Computed values

1. cubic Li3Bi in Fm-3m: r2SCAN+D3(BJ) calculated Eg 0.78 eV [expt.: band gap 0.7 eV (thermal gap)]
2. rock-salt CaTe in #225: GW (G₀W₀@PBE) calculated Eg 2.75 eV [expt.: optical gap 4.1 eV]
3. tetragonal Li2CaPbO4 in #121: HSE06@PBE calculated Eg 3.12 eV
4. cubic CdSe in #216: rSCAN calculated Eg 0.99 eV [expt.: band gap 1.7 eV (zincblende, 300 K)]
5. cubic GaAs, -2% biaxial strain in the (001) plane: HSE06 calculated Eg 1.51 eV [expt.: unstrained GaAs (F-43m): band gap 1.43 eV (bulk)]
6. AlBP2 in P-4m2, at 15 GPa: HSEsol calculated Eg 0.80 eV
7. wurtzite ZnS: HSEsol calculated Eg 3.41 eV [expt.: band gap 3.91 eV (2H, 2 K, gap at Gamma)]
8. B11 ZrAg, +2.4% uniaxial strain along [110]: LDA calculated Eg 0.00 eV
9. rhombohedral RbO3F in #160: GW (G₀W₀@PBE) calculated Eg 5.43 eV
10. trigonal MoZr2C2N in #156: LDA calculated Eg 0.00 eV
11. rock-salt CsH in Fm-3m: HSE06@PBE calculated Eg 3.17 eV [expt.: band gap 4.4 eV (at zero pressure)]
12. cubic AuAgIn in #216: PBEsol calculated Eg 0.00 eV
13. hexagonal ScAuGe in #186, at 5 GPa: PBE calculated Eg 0.00 eV
14. half-Heusler ScAuSn in F-43m, at 1.5 GPa: r2SCAN calculated Eg 0.24 eV
15. NbWSi4 in P4/mmm, on the lattice of VWSi4: PBE calculated Eg 0.00 eV
16. trigonal AlBN2 in #156: GW (G₀W₀@PBE) calculated Eg 5.57 eV
17. hexagonal CaZn5 in #191, on the lattice of YZn5: r2SCAN calculated Eg 0.00 eV
18. NaCl-type SrSe, +4.5% shear strain between [001] and [110]: HSE06@PBE calculated Eg 2.97 eV [expt.: unstrained SrSe (NaCl type, Fm-3m): band gap 3.81 eV (single crystal, 2 K, indirect, X conduction band to Γ valence band)]
19. cuprite-type Ag2O: r2SCAN calculated Eg 0.24 eV [expt.: band gap 1.46 eV]
20. gamma-CuBr: GW (G₀W₀@PBE) calculated Eg 1.29 eV [expt.: band gap 2.94 eV (cubic, 293 K)]
21. zinc-blende AlAs in F-43m: r2SCAN+D3(BJ) calculated Eg 1.78 eV [expt.: band gap 2.15 eV (zincblende, 300 K, indirect)]
22. rock-salt NaF, +0.5% biaxial strain in the (001) plane: HSE06@PBE calculated Eg 8.39 eV [expt.: unstrained NaF (NaCl structure, Fm-3m): band gap 11.6 eV]
23. WIr2Ti in P4/mmm: r2SCAN calculated Eg 0.00 eV
24. defect chalcopyrite HgAl2Se4: r2SCAN calculated Eg 2.04 eV
25. α-Ga2O3: PBEsol calculated Eg 2.67 eV [expt.: band gap 5.1 eV (α, corundum)]
26. antiperovskite Ca3NBi in #221, on the lattice of Ca3NSb: HSE03 calculated Eg 0.81 eV
27. zinc-blende InP, at 1.5 GPa: HSE06@PBE calculated Eg 1.47 eV [expt.: InP (sphalerite, F-43m) at ambient pressure: band gap 1.35 eV (at Γ)]
28. zinc-blende SiGe in F-43m, +1% biaxial strain in the (001) plane: GW (G₀W₀@PBEsol) calculated Eg 0.81 eV [expt.: Si0.5Ge0.5 (alloy, amorphous): optical gap 1.43 eV (film, hydrogenated a-Si,Ge:H, about 50 at.% Ge, magnetron sputtered, Tauc plot)]
29. trigonal CaAlSiH in #156, -3% biaxial strain in the (0001) plane: HSE06@PBE calculated Eg 0.93 eV
30. delafossite CuGaO2 in R-3m, +2.4% uniaxial strain along [0001]: MS2 calculated Eg 0.70 eV [expt.: unstrained CuGaO2 (R-3m): band gap 2.55 eV (powder, optical absorption)]
31. tetragonal YPO4: PBE calculated Eg 5.93 eV [expt.: optical gap 8.55 eV (powder, 7 K, exciton peak in VUV luminescence excitation spectrum)]
32. hexagonal Ta2WN3 in #174: PBE calculated Eg 0.00 eV